First-principles data

When a Cd-on-Y substitution (Cd(Y)) in scheelite-type YVO₄ is calculated with r2SCAN, against HSE06's band edges, the defect's donor level, below the conduction-band bottom is 3.62 eV, the defect's acceptor level, above the valence-band top is 0.78 eV and the defect's deepest level, from the nearer band edge is 0.78 eV.

When the (211) surface of Hf3Ge2 [P4/mbm] is calculated with RPBE, the adsorption energy of H by RPBE is -1.15 eV.

We ran HSE on Bi₄Mn₃ScO₁₂ [C2] and found that its calculated least direct gap is 2.37 eV.

We ran r²SCAN on C14 TiZn2 [P63/mmc] and found that its bulk modulus is 118 GPa.

We ran r²SCAN on Pr2Ir3Ge5 [Ibam] and found that its volume is 18.7 Å³/atom.

We ran the study of a defect (r2SCAN, against HSE06's band edges) on Na on In's site in In6MoO12 [R-3] and found that its defect's formation energy in mid-gap, under the growth that favours it is 2.59 eV.

When a (001) slab of Zn₂VO₄ [Imma] is calculated with r²SCAN, the surface energy is 0.70 J/m2.

We ran r²SCAN on the (0001) surface of Mn10Sn3Ge3 [P-62m] and found that its surface energy is 0.79 J/m2.

We ran r2SCAN+rVV10 on Ga₄GeAs₂Te [I4̄2m] and found that its volume is 24.3 Å³/atom.

We ran DFT-LDA on CaNi₂Si [P6₃/mmc] and found that its density is 4.87 g/cm³, its energy above competing phases is -7 meV/atom and its states at Fermi level is 0.55 per eV per atom.

We ran r2SCAN+rVV10 on a (001) slab of Ag₂MgGeTe₄ [I4̄2m] and found that its ionization potential is 5.18 eV.

When CePtZn [Pnma] is calculated with r²SCAN, the volume is 20.6 Å³/atom.

When ScGeSi [Cmcm] is calculated with r2SCAN+rVV10, the formation energy is -0.58 eV/atom.

When Mo₆AlGe [P4̄m2] is calculated with r²SCAN, the shear modulus is 132 GPa and the Young's modulus is 335 GPa.

When ZnGeBiAs [R3m] is calculated with r2SCAN+rVV10, the shear modulus is 24 GPa and the Young's modulus is 63 GPa.

As measured, BaS3 (P-421m) has a band gap of 2.51 eV (nanostructure, diffuse reflectance). We ran HSE on BaS₃ [P2₁2₁2] and found that its calculated band gap is 1.99 eV.